SrCaPtCuAl4 (C2), Amm2 order by DFT (PBEsol) -> V/N 20 Å3/atom
Ca2FeMoO6 (P4/mmm), lattice parameters set to Sr2FeMoO6 values by hybrid DFT (HSE06) (remark: doubtful) -> calculated bandgap 0.0 eV
InGa2BAs4 (P-4m2) by DFT (PBEsol) (remark: without LO-TO splitting) -> ω_max(Γ) 562 1/cm
V3Co2Pt (P4/mmm) by AM05 -> electronic density of states near the Fermi level (within about 0.2 eV) 1.093 states/eV per atom
Si2H4O2SSe (Pc) by DD-RSH-CAM -> calculated bandgap 5.7 eV
Mg2RuH6 (Fm-3m) by DFT (PBEsol) -> V/N 8 Å3/atom
Sr2Al2O5 (Immm) by mTASK -> calculated bandgap 5.1 eV
TaRuCoGa (P-43m) by SOGGA (remark: doubtful: it includes the strain energy of another functional's geometry) -> ΔE relative to the F-43m configuration -42.06 meV per atom
NaBa2Sr2B3N6 (Fmmm), lattice parameters set to NaSr2Pb2B3N6 values by DFT (r2SCAN) -> hole effective mass (harmonic mean over directions) 0.740 m_e
Zr4Pt7Ge6 (Im-3m) by SCAN (remark: doubtful: it includes the strain energy of another functional's geometry) -> heat of formation -0.9 eV/atom
Na4ZnAs2 (R-3m) by hybrid DFT (HSE06) -> unit-cell parameter a 5.100 Å, c lattice constant 25.27 Å, calculated density 2.688 g/cm³, average distance from each atom to its closest neighbor 2.695 Å
MgMn5Te6 (P3m1) by SevenNet-0 (machine-learned potential) -> heat of formation -0.2 eV/atom
Ti4CoHg3 (P4/mmm) by DFT (LDA) (remark: doubtful: it includes the strain energy of another functional's geometry) -> heat of formation -0.2 eV/atom
Sc8HfP6 (R-3), under 1.5 GPa pressure by DFT (r2SCAN) -> bulk modulus B 81 GPa
WO2 (I4_1/amd) by DFT (r2SCAN) -> V/N 11 Å3/atom [experimental value: WO2 (P21/c): volume = 11.09 Å³/atom (diffraction)]
Rb2KAu3Bi2 (R-3m) by WC -> hole effective mass (harmonic mean over directions) 0.426 m_e